{"formula": "8H-ZnS", "xc": "HSE06@PBE", "calculated widest gap near the Fermi level [eV]": 3.426, "calculated gap between filled and empty levels [eV]": 3.426, "measured": "band gap 3.83 eV (8H)"}
{"formula": "Al3InP4", "sg": "P-43m", "xc": "CHGNet 0.3.0 (machine-learned potential)", "transverse speed of sound in a polycrystal [km/s]": 2.137, "elastic Debye temperature [K]": 257.5}
{"formula": "CdZn4Se5", "sg": "Cm", "case": "P_Se (site 5 of 5), site fraction 1/15", "xc": "DFT-PBEsol", "remark": "doubtful: the moment doesn't fit the electron count, so bands are partly filled on this k-mesh", "net spin moment of the cell [μB]": 0.556, "largest spin moment on one atom [μB]": 0.100}
{"formula": "Zr2SnSiO8 (100)", "sg": "I-4m2", "case": "10.2 Å thin film", "xc": "SevenNet-0 (machine-learned potential)", "surface energy [J/m²]": 0.54}
{"formula": "rock-salt NaBr (001)", "case": "11.9 Å thin film", "xc": "HSE06@PBE", "calculated smallest direct gap [eV]": 5.408, "measured": "bulk NaBr (Fm-3m): band gap 7.1 eV"}
{"formula": "ScNaNCl", "sg": "R3m", "case": "neutral Sc antisite on the Na site, 52-atom cell", "xc": "DFT-PBEsol", "net spin moment of the cell [μB]": 2, "largest spin moment on one atom [μB]": 0.298}
{"formula": "W3Mo2Si10 (010)", "sg": "Fmmm", "case": "7.8 Å thin film", "xc": "DFT-r2SCAN", "surface energy [J/m²]": 2.53}
{"formula": "wulfenite (PbMoO4)", "sg": "I41/a", "case": "(001) surface plane, 9.2 Å thin film", "xc": "HSE06@PBE", "ionization energy [eV]": 8.02}